[PET-OMAD-S (machine-learned potential)] Ti3TaNb2Mo3Al3 in Cmm2: polycrystalline transverse sound velocity = 3.030 km/s, Debye temperature derived from elastic moduli = 399.6 K
[MACE-MPA-0 (machine-learned potential)] Cs3KAuCl3 in P4/mmm: polycrystalline transverse sound velocity = 1.304 km/s, Debye temperature derived from elastic moduli = 124.3 K
[DFT (PBEsol)] AgZnAlSe3 in Cm: polycrystalline transverse sound velocity = 2.039 km/s, Debye temperature derived from elastic moduli = 238.1 K
[DFT (PBEsol)] MgGaPO in Pca21: polycrystalline transverse sound velocity = 3.237 km/s, Debye temperature derived from elastic moduli = 428.9 K
[DFT (PBEsol)] BaSnS2 in Pm: polycrystalline transverse sound velocity = 2.135 km/s, Debye temperature derived from elastic moduli = 235.6 K [measured: BaSnS2 (monoclinic, P21/c): Debye temperature = 198 K (powder, calorimetric, heat capacity)]
[PET-OMAD-S (machine-learned potential)] AlInNb2O8 in Cm: polycrystalline transverse sound velocity = 3.286 km/s, Debye temperature derived from elastic moduli = 467.3 K
[DFT (PBEsol)] Al3Se2S2 in C2/m: polycrystalline transverse sound velocity = 3.325 km/s, Debye temperature derived from elastic moduli = 413.6 K
[PET-OMAD-S (machine-learned potential)] Ca4Au4AsP3 in Fmm2: polycrystalline transverse sound velocity = 2.181 km/s, Debye temperature derived from elastic moduli = 263.1 K
[DFT (PBEsol)] Tl2SrPb2Se4 in C2/m: polycrystalline transverse sound velocity = 0.966 km/s, Debye temperature derived from elastic moduli = 103.6 K
[SevenNet-l3i5 (machine-learned potential)] MgCd4ZnO6 in Pm: polycrystalline transverse sound velocity = 1.977 km/s, Debye temperature derived from elastic moduli = 250.4 K
[r2SCAN meta-GGA] BaEu3Zn2 in P4mm: polycrystalline transverse sound velocity = 1.533 km/s, Debye temperature derived from elastic moduli = 155.9 K
[PET-MAD-S 1.6 (machine-learned potential)] K2Al2SeS3 in P1: polycrystalline transverse sound velocity = 1.777 km/s, Debye temperature derived from elastic moduli = 188.3 K
[MACE-MPA-0 (machine-learned potential)] Re2S2TeSe in Imm2: polycrystalline transverse sound velocity = 2.196 km/s, Debye temperature derived from elastic moduli = 265.9 K
[DFT (PBEsol)] CuInAl3GaO8 in R3m: polycrystalline transverse sound velocity = 3.231 km/s, Debye temperature derived from elastic moduli = 500.2 K
[DFT-LDA] CsKAgF5 in Pmmm: polycrystalline transverse sound velocity = 1.588 km/s, Debye temperature derived from elastic moduli = 202.7 K
[r2SCAN meta-GGA] Mn3FeNi2Al6 in Cmmm (remark: doubtful): polycrystalline transverse sound velocity = 3.990 km/s, Debye temperature derived from elastic moduli = 563.8 K
[r2SCAN meta-GGA] TaNb in Cmmm: polycrystalline transverse sound velocity = 1.977 km/s, Debye temperature derived from elastic moduli = 253.2 K [measured: TaNb (alloy, Im-3m): Debye temperature = 260 K (calorimetric, low-temperature specific heat)]
[DFT (PBEsol)] Pt3Si2 in Cmcm: polycrystalline transverse sound velocity = 2.131 km/s, Debye temperature derived from elastic moduli = 291.1 K
[HSE06 hybrid DFT] Co2FeSn in P4/mmm: polycrystalline transverse sound velocity = 3.150 km/s, Debye temperature derived from elastic moduli = 435.3 K
[HSE06 hybrid DFT] MgMnNi4Au2N2 in I4/mmm (remark: not the ground state; doubtful): polycrystalline transverse sound velocity = 2.652 km/s, Debye temperature derived from elastic moduli = 384.3 K
[DFT (PBEsol)] BaZnOSe in Cmcm: polycrystalline transverse sound velocity = 2.382 km/s, Debye temperature derived from elastic moduli = 289.2 K
[DFT (PBEsol)] HfTi2Zn in P4/mmm: polycrystalline transverse sound velocity = 2.431 km/s, Debye temperature derived from elastic moduli = 314.1 K
[PBE0+SOC] Cs4BaSr3Bi4 in I-42m: polycrystalline transverse sound velocity = 1.157 km/s, Debye temperature derived from elastic moduli = 103.0 K
[DFT (PBEsol)] NaSr2LaSe4 in P2/m: polycrystalline transverse sound velocity = 2.372 km/s, Debye temperature derived from elastic moduli = 256.6 K